Task: estimate the DFT-r2SCAN result for SnCa₃Te₄ [R-3m, No. 166] (temperature: 300).
Answer: κ_ph ∥ c (300 K, BTE, r2SCAN) 1.97 W/(m·K)

As measured, KInTe2 (I4/mcm) has a volume of 33.78 Å³/atom (296 K, diffraction).
Task: estimate the r²SCAN+rVV10 result for KInTe2 [I4/mcm].
Answer: atomic volume 34.1 Å^3/atom